First-principles data

Q: What does PET-OMAD-S (machine-learned potential) give for In2AlN3 in P3m1, no. 156 (pressure: 15 GPa)?
A: The volume is 12.7 Å³/atom.

Task: estimate the DFT-PBEsol result for Cd2Zn2Se3Te in Pm, no. 6 (+4.5% [001]/[010] shear strain).
Answer: energy relative to the unstrained cell 3.100 meV/atom and shear stress 0.831 GPa

Task: estimate the vdW-DF2 result for MnCr2S4 in P-1, no. 2 (remark: doubtful: the gap is so narrow that the bands may be crossed or inverted).
Answer: calculated band gap 0.13 eV

Q: What does rMS-RPBEl give for Rb2Li2ThO4 in C2/m (+1.5% biaxial strain in the (010) plane) (remark: doubtful: the cell isn't fully relaxed)?
A: The volume is 17.5 Å³/atom.

Task: estimate the DFT-HSE06 result for MnMo4 in R-3m (remark: not the ground state; doubtful).
Answer: shear modulus (Hill average) 82.45 GPa, Young's modulus (Hill average) 219.4 GPa, elastic constant C11 318.6 GPa, elastic constant C12 190.5 GPa, elastic constant C13 142.2 GPa and elastic constant C33 354.7 GPa

Task: estimate the GW (G0W0@PBEsol) result for HfAl3 in Pm-3m, no. 221 (pressure: 12 GPa).
Answer: calculated band gap 0.00 eV
As measured, HfAl3 (I4/mmm) at ambient pressure has a band gap of 0 eV (metallic, no gap).

Task: estimate the DFT-PBEsol result for VNiGa in I4mm (on the lattice of VRuGa).
Answer: resistivity times mean free path, ρλ (in the basal plane) 8.709 10⁻¹⁶ Ω m² and resistivity times mean free path, ρλ (along c) 10.43 10⁻¹⁶ Ω m²

Q: What does DFT-r2SCAN give for Sc2VZn in P4/mmm, no. 123 (remark: not the ground state; doubtful)?
A: The density is 4.660 g/cm³, the mean distance to the nearest neighbour is 2.911 Å, the lattice constant a is 3.077 Å, the lattice constant c is 7.760 Å and the mean distance from the V site to its 12 nearest neighbours is 2.975 Å.

Task: estimate the MACE-MPA-0 (machine-learned potential) result for CoPtNi2N in P4/mmm, no. 123 (remark: not the ground state).
Answer: elastic constant C44 88.14 GPa, highest zone-centre vibration of the computed cell 504.0 cm⁻¹, Poisson's ratio (Hill average) 0.334, longitudinal speed of sound in a polycrystal 5.223 km/s, transverse speed of sound in a polycrystal 2.606 km/s and elastic Debye temperature 393.1 K

Q: What does DFT-r2SCAN give for SrCuZnGa in R3m, no. 160 (remark: doubtful)?
A: The Drude plasma energy (along c) is 3.270 eV and the resistivity times mean free path, ρλ (along c) is 27.78 10⁻¹⁶ Ω m².

Task: estimate the DFT-PBEsol result for Si4GeSn3 in Cm, no. 8 (under uniaxial strain of -3% in the [100] direction, other dimensions fixed) (remark: without LO-TO splitting).
Answer: highest zone-center phonon frequency 433 cm-1

Q: What does DFT-PBEsol give for NaAg3ZrSe4 in P-43m, no. 215 (remark: without LO-TO splitting)?
A: The highest zone-center phonon frequency is 276 cm-1.

Q: What does r2SCAN+SOC give for V4CP2N in P-3m1, no. 164?
A: The density of states within about 0.2 eV of the Fermi level is 0.568 states/eV per atom.

Q: What does DFT-PBEsol give for BaCaOSe in P6_3mc, no. 186?
A: The mean electron effective mass is 0.32 m_e.

Task: estimate the DFT (LDA) result for ZrRh2Li in P4/mmm, no. 123.
Answer: volume 14.3 Å³/atom

Q: What does DFT (LDA) give for rocksalt SnSe in Fm-3m, no. 225 (remark: without LO-TO splitting)?
A: The highest zone-center phonon frequency is 45 cm-1.

Q: What does DFT-HSE06 give for Ti2GaC in R-3m, no. 166?
A: The density of states within about 0.2 eV of the Fermi level is 0.254 states/eV per atom and the mean Fermi velocity is 5.852 10⁵ m/s.

Q: What does PET-MAD-S 1.6 (machine-learned potential) give for LiCaScF6 in P3?
A: The bulk modulus is 95 GPa.

Task: estimate the HSE06@PBE result for Cs2AgBiCl6 double perovskite in Fm-3m, no. 225.
Answer: calculated smallest direct gap 3.875 eV

Q: What does PET-MAD-S 1.6 (machine-learned potential) give for ScZrSi2As2 in P4mm, no. 99?
A: The shear modulus (Hill average) is 32.92 GPa, the Young's modulus (Hill average) is 88.71 GPa, the elastic constant C11 is 184.5 GPa, the elastic constant C12 is 53.91 GPa, the elastic constant C13 is 65.43 GPa and the elastic constant C33 is 137.5 GPa.

Q: What does r2SCAN+D3(BJ)-ATM give for Si2CN4 in Aea2, no. 41 (+2.25% [001]/[100] shear strain)?
A: The energy relative to the unstrained cell is 1.844 meV/atom and the shear stress is 2.005 GPa.

Task: estimate the OFR2 result for SrHg2Sn2 in I4/mmm, no. 139.
Answer: density of states within about 0.2 eV of the Fermi level 0.273 states/eV per atom

Task: estimate the DFT-HSE06 result for CdSiP2 in I-42d (+1% uniaxial strain along [100]).
Answer: calculated band gap 1.98 eV
In the lab, unstrained CdSiP2 (chalcopyrite, I-42d) shows a band gap of 2.34 eV (single crystal, 300 K, optical absorption edge).

Q: What does DFT (LDA) give for Co4Zn in I4/m, no. 87 (pressure: 12 GPa)?
A: The net magnetic moment is 1.08 μB/atom.